Calculated properties

| compound | space group | case | method | result | experiment |
|---|---|---|---|---|---|
| RbNaFe₂O₄ (rubidium sodium iron oxide) | Pc, no. 7 | - | DFT-r2SCAN | maximum local magnetic moment 3.50 Bohr magnetons; magnetization 0.00 T; magnetic energy difference ΔE = E_other − EFM (lowest-energy other order) -436 meV per magnetic atom | - |
| Cu₃Ge₃Si₅As₉ | P2, no. 3 | - | DFT-r2SCAN | ρ 4.81 g/cm³; cohesive energy of the solid 3.68 eV/atom; electronic DOS g(EF) 0.02 per eV per atom | - |
| Li₂PtF₆ (lithium platinum fluoride) | P4₂/mnm, no. 136 | - | r2SCAN+rVV10 | net magnetization 0.0 μ_B/atom | - |
| WBeB₂ (tungsten beryllium boride) | Pnma, no. 62 | - | DFT-r2SCAN | theoretical band gap 0.0 eV | - |
| BiSeBr | P3m1, no. 156 | - | DFT-HSE06 | theoretical smallest direct band-gap energy Eg,dir 1.87 eV | BiSeBr (Pnma): smallest direct gap 1.54 eV (film, room-temperature photoluminescence peak) |
| Cs₂HfBr₆ (cesium hafnium bromide) | P-3m1, no. 164 | - | r2SCAN+rVV10 | theoretical band gap 3.6 eV | - |
| Eu4BrCl6F | Pmn21 | - | r2SCAN+U, with Eu²⁺ and U = 5 eV | position of the lowest unoccupied 4f level (r2SCAN+U) 11.8 eV; energy position of the topmost occupied 4f state from r²SCAN+U 1.4 eV | - |
| MgCu2-type ZrZn₂ | - | - | DFT-PBE | E_form -0.3 eV/atom | formation enthalpy -148 kJ/mol (298 K) |
| LiBaAsP6 | R3 | - | DFT-r2SCAN | E_form -0.4 eV/atom | - |
| CrTiS₂ (chromium titanium sulfide) | P6₃/mmc, no. 194 | - | DFT-r2SCAN | average volume per atom 15 Å³ per atom | - |
| KHg4 | I4/mmm | no spin | DFT-r2SCAN | theoretical band gap 0.0 eV | KHg4 (phase not stated): band gap 0 eV (a metal, no gap) |
| Ca₃PCl₃ | Pm-3m, no. 221 | - | DFT-PBE | net magnetization 0.0 μ_B/atom | - |
| SrThBr₆ (strontium thorium bromide) | Pmma, no. 51 | - | DFT-HSE06 | theoretical smallest direct band-gap energy Eg,dir 3.81 eV | - |
| BaNiVS3 | Cmcm | no spin | DFT-r2SCAN | E_form -1.3 eV/atom | - |
| Pb₃ZrS₂ (lead zirconium sulfide) | P-3m1, no. 164 | - | DFT-r2SCAN | net magnetization 0.0 μ_B/atom | - |
| CsLuCdTe₃ (cesium lutetium cadmium telluride) | Cmcm, no. 63 | - | HSEsol | theoretical band gap 2.1 eV | - |
| 2H-WTe₂ | - | - | r2SCAN+rVV10 | ρ 9.42 g/cm³; energy above the convex hull of competing phases 32 meV/atom; cohesive energy of the solid 4.52 eV/atom | WTe2 (Pmn21): density 9.4 g/cm³ |
| NaCo₃O₄ (sodium cobalt oxide) | I-42m, no. 121 | - | r2SCAN+U | maximum local magnetic moment 2.77 Bohr magnetons; magnetization 0.24 T; magnetic energy difference ΔE = E_other − EFM (lowest-energy other order) -89 meV per magnetic atom | - |
| CaCuN (calcium copper nitride) | P4₂/mmc, no. 131 | - | r2SCANh | average volume per atom 15 Å³ per atom | - |
| Ca₂B₂O₅ | P-1, no. 2 | - | DFT-r2SCAN | average volume per atom 12 Å³ per atom | Ca2B2O5 (P21/c): volume 11.91 Å³/atom (293 K, diffraction) |
| CaAgVO₄ (calcium silver vanadium oxide) | Imma, no. 74 | - | r2SCAN+U | theoretical band gap 2.0 eV | - |
| LiLuO₂ (lithium lutetium oxide) | P2₁/c, no. 14 | compare: structure | DFT-PBEsol | PBEsol band gap 4.07 eV | - |
| B₅H₉ | I4mm, no. 107 | - | r2SCAN+rVV10 | net magnetization 0.0 μ_B/atom | - |
| rutile ZnF2 | P42/mnm | - | DFT-r2SCAN | ΔE_hydrolysis (to HF) 0.24 eV per H₂O | - |